First-principles data

crystal; symmetry; system; observed; theory; remark; result
TiMo₃Se₅Te₃; P1; neutral Seᵢ, 24-atom cell, from the pure elements; -; DFT (LDA); doubtful: it includes the strain energy of another functional's geometry; ΔEf 1.07 eV
(100) InSnBi surface; I4mm; 7.2 Å film; -; DFT-r2SCAN; -; "average nearest-neighbor distance ⟨dNN⟩ 3.095 angstrom; geometric slab thickness excluding atomic radii 6.260 angstrom; shortest interatomic distance d_min 2.922 angstrom"
Ni₃Co₂Pt; Pm; -; -; DFT-HSE06; -; magnetic moment per atom 1.15 Bohr magnetons per atom
U₂Ir₂Sn; P4/mbm; -; -; PBEsol+SOC; doubtful; magnetic moment per atom 0.20 Bohr magnetons per atom
In₂Ga₂P₃As; P3m1; neutral In_P (site 5 of 6), 48-atom cell; -; mTASK; doubtful; "total magnetic moment per cell 0.250 Bohr magnetons; max. atomic spin moment ms 0.029 Bohr magnetons"
Ta3Fe3Co5Sn; Cm; -; -; DFT-PBEsol; -; magnetic moment per atom 0.56 Bohr magnetons per atom
W₆Ni₇; R-3m; -; -; vdW-DF3-opt1; -; average DOS within approximately ±0.4 eV of the Fermi level 1.073 states/eV per atom
(001) MgFeF₄ surface; C2/c; 7.1 Å film; -; DFT-r2SCAN; -; surface energy per unit area 0.63 J/m^2
AgIn3As2S2; P-4m2; neutral S vacancy, 32-atom cell; -; HSEsol; -; "computed largest energy gap near the Fermi level 0.597 eV; computed ε(lowest unoccupied) − ε(highest occupied) 0.597 eV"
BiSb3Te6; Imm2; -; -; AM05; doubtful: it includes the strain energy of another functional's geometry; formation energy per atom -0.02 eV per atom
1T-PtS₂; -; Hf_Pt, 1 in 9; undoped PtS2 (P-3m1): band gap 0.7 eV (powder, quoted from Hulliger); r²SCAN-L; -; "computed largest energy gap near the Fermi level 0.971 eV; computed ε(lowest unoccupied) − ε(highest occupied) 0.971 eV"
Cu₄TeSe₅; Pmmn; Bi_Se (next to 4 Cu), 1 in 20; -; vdW-DF3-opt2; -; average DOS within approximately ±0.4 eV of the Fermi level 0.552 states/eV per atom
Cu5Zn6; Immm; (001) surface, 11.3 Å film; -; DFT-r2SCAN; -; workfunction 4.60 eV
Ba₂Pt₅Au₅; Pmmm; Sr_Ba (next to 6 Au and 12 Pt), 1 in 4; -; DFT-PBEsol; -; average DOS within approximately ±0.4 eV of the Fermi level 0.478 states/eV per atom
(0001) MnNi₃ surface; P6₃/mmc; 6.1 Å film; -; DFT-PBEsol; -; magnetic moment per atom 1.26 Bohr magnetons per atom
CoAl2; P4/mmm; neutral Al vacancy, 24-atom cell; -; BEEF-vdW; -; average DOS within approximately ±0.4 eV of the Fermi level 0.464 states/eV per atom
Ti₃Ta₂Al₂C₃; R-3m; neutral V_Ti (3-fold site), 40-atom cell; -; DFT-HSE06; -; average DOS within approximately ±0.4 eV of the Fermi level 0.325 states/eV per atom
La2Ni4AuSb3; P-4m2; neutral Ni vacancy (site 1 of 3), 30-atom cell; -; vdW-DF2; -; average DOS within approximately ±0.4 eV of the Fermi level 0.586 states/eV per atom
(100) Sc₅GeSe₅ surface; C2/m; 11.4 Å film; -; HSE03; -; average DOS within approximately ±0.2 eV of the Fermi level 0.298 states/eV per atom
BaNiRuGe₂; I-4m2; -; -; r²SCAN-L; -; average DOS within approximately ±0.4 eV of the Fermi level 0.380 states/eV per atom
Mo3SnS7Te; P3m1; Sc substituting for Mo (site 1 of 3), 1 in 9; -; DFT-r2SCAN; -; average DOS within approximately ±0.4 eV of the Fermi level 0.157 states/eV per atom
(100) Sc₅Sb₄S surface; I4/mmm; 6.0 Å film; -; DFT-PBEsol; -; workfunction 4.02 eV
Pd13Sn2; P-1; -; -; DFT-HSE06; doubtful: it includes the strain energy of another functional's geometry; formation energy per atom -0.42 eV per atom
(11-20) TlAsF₆ surface; R-3; 11.3 Å film; -; DFT-HSE06; -; "average nearest-neighbor distance ⟨dNN⟩ 1.900 angstrom; geometric slab thickness excluding atomic radii 10.34 angstrom; shortest interatomic distance d_min 1.729 angstrom"
Fr₂LiAlF₆; P-3m1; neutral Fᵢ, 30-atom cell; -; r²SCAN+D4; -; "computed largest energy gap near the Fermi level 6.644 eV; computed ε(lowest unoccupied) − ε(highest occupied) 0.673 eV"
Nb₆Mo; C2/m; -; -; DFT-r2SCAN; -; average DOS within approximately ±0.2 eV of the Fermi level 1.199 states/eV per atom
BaO; F-43m; -; BaO (rock salt, Fm-3m): longitudinal speed of sound 4.523 km/s (298 K, adiabatic, Hill average of single-crystal constants, ultrasonic pulse), transverse speed of sound 2.473 km/s (280 K, adiabatic, Hill average of single-crystal constants, ultrasonic pulse), Debye temperature 291.6 K (298 K, from elastic constants, Hill average of single-crystal constants); MACE-MPA-0 (machine-learned potential); -; "isotropic aggregate VP 3.727 km/s; polycrystalline transverse sound velocity 1.494 km/s; ΘD (elastic) 167.0 K"
VIr₂Se₆; C2/m; -; -; N12; -; average DOS within approximately ±0.4 eV of the Fermi level 0.594 states/eV per atom
SnZnSSe; P3m1; ultrathin sheet, 2 layers; -; DFT-HSE06; -; me* 0.55 mₑ
rhombohedral Sb₂Te₃; -; Re_Sb, 1 in 14; undoped Sb2Te3 (rhombohedral, R-3m): band gap 0.3 eV; r²SCAN0; doubtful: a hybrid seldom loses a moment, so this one has probably kept a false state from its start; "computed largest energy gap near the Fermi level 1.304 eV; computed ε(lowest unoccupied) − ε(highest occupied) 1.304 eV; total magnetic moment per cell 0.000 Bohr magnetons; max. atomic spin moment ms 0.001 Bohr magnetons"
Sc₃Ru₂Au; P4/mmm; -; -; MACE-MPA-0 (machine-learned potential); -; incompressibility 119 GPa
(10-10) Zr₃IrGa₅ surface; P-62m; 17.2 Å film; -; DFT-HSE06; -; average DOS within approximately ±0.2 eV of the Fermi level 0.233 states/eV per atom